trigonal Cd2HgZnS4 in P3m1, no. 156 / HSE06 / volume 24 Å³/atom
YInOSe2 in P4/nmm / r²SCAN (remark: doubtful) / mean electron effective mass 0.23 m_e
Bi2Sc2AlN5 in R3m / r²SCAN / density of states within about 0.2 eV of the Fermi level 0.137 states/eV per atom
HfSnTe4 in P-1 / HSE12s / computed band gap 0.0 eV
MoRu5 in P-62m / WC / density of states within about 0.2 eV of the Fermi level 0.789 states/eV per atom
trigonal CsRb2I3 in P-3m1, no. 164 / PET-MAD-S 1.6 (machine-learned potential) / lowest optical phonon at the zone centre (negative if imaginary) 37.19 cm⁻¹
orthorhombic In3GaSb4 in Pmm2, no. 25 / r2SCAN+D4 / formation energy -0.2 eV/atom
HgSnS in P3m1 / GGA-PBEsol / lowest optical phonon at the zone centre (negative if imaginary) 69.39 cm⁻¹
rhombohedral Nb2V3Al in R-3m, no. 166, +1.2% biaxial strain in the (11-20) plane / r2SCAN+SOC / density of states within about 0.2 eV of the Fermi level 0.996 states/eV per atom / energy relative to the unstrained cell 3.356 meV/atom / mean in-plane stress, positive in tension 2.883 GPa
hexagonal iron germanide in P6/mmm, no. 191 / HSE06 / volume 16 Å³/atom; vs experiment: FeGe (P213): volume 12.89 Å³/atom (diffraction)
L12 TaIr3, at 8 GPa / PET-MAD-S 1.6 (machine-learned potential) / volume 14 Å³/atom; vs experiment: TaIr3 (Pm-3m) at ambient pressure: volume 14.70 Å³/atom (diffraction)
Mo in Im-3m, +3% uniaxial strain along [001] / LAK / volume 17 Å³/atom; vs experiment: unstrained Mo (Im-3m): volume 15.59 Å³/atom (diffraction)
tetragonal Co2GeS4 in I-42m, no. 121, on the lattice of Mn2GeS4 / r²SCAN (remark: doubtful: it relaxed to a cell whose proportions differ from the given one's by over 8%) / largest spin moment on one atom 2.391 μB
trigonal WSTe in P-3m1, no. 164 / r2SCAN+D3(BJ) / lattice constant a 3.344 Å / lattice constant c 13.32 Å / density 8.845 g/cm³ / mean distance to the nearest neighbour 2.521 Å / shortest distance from Te to its first shell of neighbours 2.706 Å / longest distance from Te to its first shell of neighbours 2.706 Å
trigonal LaGa2Si2 in P-3m1, no. 164 / r2SCAN+rVV10 / formation energy -0.4 eV/atom
Ti6PdPt in Pm-3, +1.5% biaxial strain in the (110) plane / GGA-PBEsol / lowest optical phonon at the zone centre (negative if imaginary) 121.3 cm⁻¹
tetragonal TiNi2Si2 in P4/mbm, no. 127 / r²SCAN / formation energy -0.5 eV/atom
tetragonal Ti2LiSb3 in P-4m2, no. 115, on the lattice of Ti2ZnSb3 / GGA-PBEsol / resistivity from phonons at 300 K (in the basal plane) 71.31 μΩ cm / resistivity from phonons at 300 K (along c) 116.4 μΩ cm / electron-phonon coupling constant λ 0.438 / electrons' mean free path at 300 K 2.717 nm
CuSiAsO in R3m / r²SCAN / formation energy -0.7 eV/atom
hexagonal aluminum in P6/mmm, no. 191 / EAM (force field) / volume 18 Å³/atom; vs experiment: Al (Fm-3m): volume 16.41 Å³/atom (diffraction)
tetragonal WNi6In in P4/mmm, no. 123 / HSE06 (remark: doubtful: it includes the strain energy of another functional's geometry) / formation energy 0.0 eV/atom
hexagonal BaBi in P-62m, no. 189 / PET-OMat-S (machine-learned potential) / elastic constant C44 15.36 GPa / Poisson's ratio (Hill average) 0.232 / longitudinal speed of sound in a polycrystal 2.566 km/s / transverse speed of sound in a polycrystal 1.515 km/s / elastic Debye temperature 138.8 K
WMo3Se8 in P-6m2, -1.5% uniaxial strain along [11-20] / r2SCAN+D3(BJ) / lattice constant a 3.296 Å / lattice constant c 26.12 Å / density 7.525 g/cm³ / mean distance to the nearest neighbour 2.518 Å / shortest distance from Mo to its first shell of neighbours 2.516 Å / longest distance from Mo to its first shell of neighbours 2.529 Å
trigonal CaSnSeO6 in P312, no. 149 / GGA-PBEsol / elastic Debye temperature 471.7 K